Simulation summary

NaReO4 (space group I4_1/a, #88) (+3.6% biaxial strain in the (001) plane, other dimensions held) was studied in HSE06@PBE, where its calculated E_g (direct) equals 5.345 eV.
Within HSE06@PBE, ordered Hf0.75Zr0.25O2 (space group P-4m2, #115) is found to have a calculated E_g (direct) of 6.380 eV.
Within HSE06@PBE, SnSi2C3 (space group P3m1, #156) is found to have a calculated E_g (direct) of 3.451 eV.
Within LDA (VWN), a sheet of Pb3GeSSe2Te (+1.5% uniaxial strain along a shortest lattice vector) is found to have a calculated E_g (direct) of 1.033 eV.
Within DFT-HSE06, In2AlN3 (space group Cmc21) is found to have a calculated E_g (direct) of 2.094 eV.
Measurements on W0.5Mo0.5Se2 (alloy, P63/mmc) find a smallest direct gap of 1.6 eV (80 K, reflectance). ordered W0.5Mo0.5Se2 (space group Pmmn, #59) was studied in DFT (LDA), where its calculated E_g (direct) equals 1.032 eV.
ordered Hf0.25Zr0.75O2 (space group Amm2, #38) was studied in HSE06@PBE, where its calculated E_g (direct) equals 6.259 eV.
Measurements on TiO2 (anatase, I41/amd) at ambient pressure find a smallest direct gap of 3.5 eV. TiO2 (space group P42/nmc) (at 6 GPa) was studied in DFT-PBE, where its calculated E_g (direct) equals 2.520 eV.